## CuAu-ordered AlGaN2 (space group P-4m2)
SevenNet-0+D3(BJ) (machine-learned potential) results
average volume per atom: 10.9 A^3/atom

## In2PBr (space group Pmn21)
PBEsol+D3(BJ) results
average volume per atom: 25.4 A^3/atom

## C1 I1 Y1 (space group C2/m)
PBE+D3(BJ) results
average volume per atom: 24.0 A^3/atom
measured: volume = 24.03 Å³/atom (diffraction)

## HfZrSiGeO8 (space group I-4m2)
MACE-MPA-0+D3(BJ) (machine-learned potential) results
average volume per atom: 11.5 A^3/atom

## Ge1 Si3 Ti1 V1 (space group C2)
PBEsol results
average volume per atom: 13.5 A^3/atom

## C1 Si7 (space group P-43m)
PET-OMat-S (machine-learned potential) results
average volume per atom: 17.5 A^3/atom

## beta-lanthanum metal
CHGNet 0.3.0 (machine-learned potential) results
average volume per atom: 37.7 A^3/atom
measured: volume = 37.03 Å³/atom (diffraction)

## gold (space group Im-3m)
PET-OMat-S (machine-learned potential) results
average volume per atom: 18.0 A^3/atom
measured: Au (Fm-3m): volume = 16.88 Å³/atom (293 K, diffraction)